Simulation summary

Formula & Space group & System & Theory & Remark & Result & experiment \\
\hline
MoSTe & P3m1, No. 156 & (0001)-plane biaxial strain: +0.5% & rev-vdW-DF2 & - & density of electronic states g(E) within roughly 0.4 eV on either side of the Fermi level 0.125 states/eV per atom & - \\
gallium bismide & P4/nmm, No. 129 & - & rSCAN & - & density of electronic states g(E) within roughly 0.4 eV on either side of the Fermi level 0.306 states/eV per atom & - \\
Al4As3Sb & Cm & -0.5% biaxial strain in the (010) plane & GFN1-xTB (tight binding) & - & E_strained − E_unstrained 0.378 meV/atom; average in-plane normal stress (+ tensile, − compressive) -0.553 GPa & - \\
wurtzite AlN & P63mc & -1.5% biaxial strain in the (11-20) plane & PBE & - & E_strained − E_unstrained 5.964 meV/atom; average in-plane normal stress (+ tensile, − compressive) -5.882 GPa & - \\
SbAsNb2O8 & P1, No. 1 & - & PET-OMat-S (machine-learned potential) & - & softest optical mode frequency at q = 0 (negative if unstable) 88.61 cm-1 & - \\
germanium monotelluride & P63mc, No. 186 & - & LDA & - & energy relative to the rock-salt phase 191.8 meV/atom & - \\
cubic PbZrO3 & Pm-3m & - & revPBE & doubtful & harmonic mean of the directional hole effective masses 1.663 m_0 & - \\
HfTaCSn & P3m1 & - & PBEsol & - & density of electronic states g(E) within roughly 0.2 eV on either side of the Fermi level 0.649 states/eV per atom & - \\
LaBi2O4Br & P4/mmm, No. 123 & - & PBE & - & E_f -1.99 eV per atom & - \\
CoNiSi2 (cobalt nickel silicide) & Pmn21, No. 31 & (100)-plane biaxial strain: +2% & GFN1-xTB (tight binding) & - & E_strained − E_unstrained 4.955 meV/atom; average in-plane normal stress (+ tensile, − compressive) 3.137 GPa & - \\
Ni5BiO8 & R-3m & - & PBE+U & - & maximum spin magnetic moment on a single atom 1.800 μB & - \\
Zr-Co-Cu compound Zr4CoCu & I422, No. 97 & - & PBEsol & - & E_f -0.19 eV per atom & - \\
SnGe7S2Se6 & Pm, No. 6 & (001)-plane biaxial strain: -0.8% & PBEsol & - & electron effective mass m* 0.23 m_0 & - \\
Y2Hf3C4P & R3m, No. 160 & - & PET-MAD-S 1.6 (machine-learned potential) & - & atomic volume 15.0 Å³ per atom & - \\
Rh3Si2 & P-3m1 & +1% biaxial strain in the (0001) plane & LAK & - & computed band gap 0.00 eV & - \\
Co-Pt-Ni compound Co2PtNi2 & R3m, No. 160 & - & r2SCAN & - & magnetization M 1.10 μ_B/atom & - \\
ordered Mg0.5Cd0.5 & P3m1, No. 156 & - & PBE & doubtful: the k-mesh, or the interpolation on it, may be too coarse & density of electronic states g(E) within roughly 0.2 eV on either side of the Fermi level 0.398 states/eV per atom & - \\
zinc-blende GaAs & F-43m & -1% uniaxial strain along [111] & GW (G0W0 from PBE) & - & computed direct gap E_g,dir 0.970 eV & unstrained GaAs (F-43m): band gap 1.42 eV (300 K, bulk) \\
Pr-Mn-Co compound PrMnCo & Ima2, No. 46 & - & MACE-MPA-0 (machine-learned potential) & doubtful: it relaxed to a cell whose proportions differ from the given one's by over 8% & atomic volume 17.7 Å³ per atom & - \\
Nb3CP2 & P-3m1 & - & MACE-MPA-0 (machine-learned potential) & - & atomic volume 14.5 Å³ per atom & - \\
Sn4S5Se3 & Cm & -0.5% biaxial strain in the (001) plane & PBEsol & - & longest center-to-vertex distance in the Sn coordination polyhedron 2.703 angstrom; ε_⊥ (normal to the (001) plane) 0.220 % & - \\
Co4HfZrSi4 (cobalt hafnium zirconium silicide) & C2/m, No. 12 & +2% biaxial (010) strain at constant perpendicular cell length & PBEsol & - & density of electronic states g(E) within roughly 0.2 eV on either side of the Fermi level 0.536 states/eV per atom; E_strained − E_unstrained 14.82 meV/atom; average in-plane normal stress (+ tensile, − compressive) 8.635 GPa & - \\
MgLaScO4 & I4mm & - & PBEsol & - & E_f -3.07 eV per atom & - \\
KBrF4 & I4/mcm & - & PET-MAD-S 1.6 (machine-learned potential) & - & atomic volume 17.5 Å³ per atom & volume 17.63 Å³/atom (diffraction) \\
Co-Cu-In compound CoCuIn3 & P3m1, No. 156 & (11-20)-plane biaxial strain: +2% & SCAN & - & computed band gap 0.00 eV & - \\
Hf-Nb compound HfNb3 & P2/m, No. 10 & - & PBEsol & doubtful & mean Fermi speed 3.549 10⁵ m/s & - \\
Co2Ni2SiGe & P-6m2, No. 187 & external pressure of 8 GPa & PBE & - & relative volume variation -3.614 % & - \\
wurtzite cadmium(II) selenide & - & (0001)-plane biaxial strain: -0.8% & bond-order (force field) & - & atomic volume 27.4 Å³ per atom & unstrained CdSe (P63mc): volume 28.05 Å³/atom (diffraction) \\
rhombohedral lanthanum oxide fluoride & R-3m, No. 166 & - & HSE06@PBE & - & computed direct gap E_g,dir 6.644 eV & - \\
AlInGa2Sb4 (aluminum indium gallium antimonide) & Pm, No. 6 & (001)-plane biaxial strain: -0.8% & PBE & - & unit-cell edge length a 6.264 angstrom; cell length b 4.434 angstrom & - \\
YBiV2O8 (yttrium bismuth vanadium oxide) & I-4m2, No. 119 & (110)-plane biaxial strain: +1.5% & CHGNet 0.3.0 (machine-learned potential) & - & E_strained − E_unstrained 2.218 meV/atom; average in-plane normal stress (+ tensile, − compressive) 1.655 GPa & - \\
ordered Sn0.5Ge0.5O & - & freestanding sheet, ε = +2.4% along the shortest lattice translation, zero transverse strain & PBEsol & - & ionization potential (IP) 5.44 eV & - \\